compound; space group; case; functional; remark; result; experiment
AlNi₆Cr; P4/mmm, #123; in the CrNi₆Sn lattice; r²SCAN; -; "average DOS within approximately ±0.2 eV of the Fermi level 1.078 states/eV per atom; spin polarization ratio near the Fermi energy 0.82 %"; -
TiZr₃S₈; R3̄m, #166; at 3 GPa; rev-vdW-DF2; -; volume per atom 21 Å³ per atom; -
Ni₈N; Fm3̄m, #225; [001] axis strained uniaxially by +0.5%; LDA; -; "average DOS within approximately ±0.2 eV of the Fermi level 1.421 states/eV per atom; spin polarization ratio near the Fermi energy -36.90 %; maximum atom-resolved spin moment 0.568 μ_B"; -
Ir2Pt2Ni3Al7; P4/mmm; -; MACE-MPA-0 (machine-learned potential); -; bulk modulus B_0 203 GPa; -
μ-Co₆Ta₇; -; -; SevenNet-l3i5 (machine-learned potential); -; volume per atom 14 Å³ per atom; -
AuTaCl6; R-3; -; HSE06; doubtful: it includes the strain energy of another functional's geometry; formation energy -1.0 eV/atom; -
B1 TlCl; -; +2% biaxial strain parallel to (110); GAM; without LO-TO splitting; ω_max(Γ) 65 1/cm; unstrained TlCl (Pm-3m): zone-centre TO phonon = 63 cm⁻¹ (infrared reflectivity oscillator fit)
GaPdRhFe; F4̄3m, #216; -; WC; -; "average DOS within approximately ±0.2 eV of the Fermi level 0.936 states/eV per atom; average Fermi velocity 2.349 10⁵ m/s; spin polarization ratio near the Fermi energy -61.20 %; maximum atom-resolved spin moment 3.157 μ_B"; -
cubic CaSiO3 perovskite; Pm-3m; -3% uniaxial strain along [001]; r²SCAN; -; "hole eff. mass (directional harmonic avg.) 0.892 mₑ; E_strained − E_unstrained 8.351 meV per atom; uniaxial stress (tension positive) -9.858 GPa"; -
Ga₃LiCa; I4̄m2, #119; -; PBEsol; -; "average DOS within approximately ±0.2 eV of the Fermi level 0.355 states/eV per atom; polycrystalline shear modulus in the Voigt-Reuss-Hill approximation 34.34 GPa; E_VRH 84.27 GPa; C11 96.21 GPa; C12 18.30 GPa; C13 35.06 GPa"; -
pyrochlore Ta₂Ca₂O₇; -; [110] axis strained uniaxially by +1%; DD-RSH-CAM; -; theoretical energy gap 4.5 eV; -
VMoAlGe3; Cm; -; PBEsol; -; volume per atom 15 Å³ per atom; -
Mn2IrCo2PdGa2; P-4m2; at 4 GPa; PBEsol; -; volume per atom 13 Å³ per atom; -
PtCo3Al4; P4/mmm; +0.75% uniaxial strain along [110]; LDA; -; "average DOS within approximately ±0.2 eV of the Fermi level 0.343 states/eV per atom; E_strained − E_unstrained 0.697 meV per atom; uniaxial stress (tension positive) 1.953 GPa"; -
AlY₃Mg₂; P3̄m1, #164; -; r²SCAN; -; formation energy -0.3 eV/atom; -
AlWTiC; P6̄m2, #187; [11̄00] axis strained uniaxially by +1%; r²SCAN; -; volume per atom 13 Å³ per atom; -
Co₂Cr₄CAs; P3̄m1, #164; -; PET-OMat-S (machine-learned potential); -; lowest zone-centre optic mode frequency (negative when imaginary) 65.75 1/cm; -
FeCo2Ni9; P4/mmm; -; optPBE-vdW; -; net magnetization 1.0 μB/atom; -
Ni₂CaSb₂; P4/nmm, #129; -; r²SCAN; -; "mass density 6.748 g cm⁻³; avg. NN distance r_NN 2.673 Å; a-axis lattice constant 4.417 Å; cell length c 10.12 Å; closest interatomic contact involving nickel 2.498 Å"; -
C₈H₁₆N₂O₈S₂; P1̄, #2; at 2 GPa; r2SCAN+D3(BJ); -; "b lattice parameter 6.264 Å; cell length c 9.915 Å; mass density 1.855 g cm⁻³; avg. NN distance r_NN 1.142 Å; shortest bond length from N to its first coordination sphere 1.024 Å; first-shell N bond distance (max.) 1.036 Å"; C8H16N2O8S2 (P-1): a = 5.254, b = 6.59, c = 10.342 Å (single crystal, 125 K, single-crystal X-ray diffraction, on the paper's own axes)
Ge₂Bi₂S₅; Cm, #8; -; HSE06; -; "mass density 5.238 g cm⁻³; avg. NN distance r_NN 2.498 Å; a-axis lattice constant 12.58 Å; b lattice parameter 5.541 Å; cell length c 8.731 Å; cell angle beta (conventional cell) 131.1 degrees"; -
Pb2SSe; P4/mmm; -; rSCAN; -; formation energy -0.7 eV/atom; -
L12 Pd₃Y; Pm3̄m, #221; -; rev-vdW-DF2; without LO-TO splitting; ω_max(Γ) 189 1/cm; -
Cd₂CaP₂; P3̄m1, #164; -2% biaxial strain parallel to (0001); PBEsol; -; "E_strained − E_unstrained 8.912 meV per atom; average in-plane normal stress (+ tensile, − compressive) -3.202 GPa"; -
foordite (Nb₂SnO₆); -; [100] axis strained uniaxially by -2.4%; PET-MAD-S 1.6 (machine-learned potential); -; "E_strained − E_unstrained 2.956 meV per atom; uniaxial stress (tension positive) -3.022 GPa"; -
V3N; P-6m2; -; MACE-MPA-0 (machine-learned potential); -; formation energy -0.5 eV/atom; -
AgSb₂S₄; R3̄m, #166; -; rev-vdW-DF2; -; average DOS within approximately ±0.2 eV of the Fermi level 0.467 states/eV per atom; -
TiSi; Cmmm, #65; +1.5% strain along the [001] axis, no transverse cell relaxation; HSE06; -; "average DOS within approximately ±0.2 eV of the Fermi level 0.400 states/eV per atom; average Fermi velocity 5.355 10⁵ m/s; E_strained − E_unstrained 2.665 meV per atom; uniaxial stress (tension positive) 3.803 GPa"; -
CoCaS₂O₈; C2/m, #12; 120° spin spiral; LDA+U; -; theoretical energy gap 2.3 eV; -
AgMg₃Ca₄Sr₄; P1, #1; -; PBEsol; -; average DOS within approximately ±0.4 eV of the Fermi level 1.080 states/eV per atom; -
Ni₃IrTi₄; R3̄m, #166; -0.8% biaxial strain parallel to (0001); HSE03; -; theoretical energy gap 0.0 eV; -
Cu2SnTe3; Cc; -; r²SCAN; -; theoretical energy gap 0.0 eV; -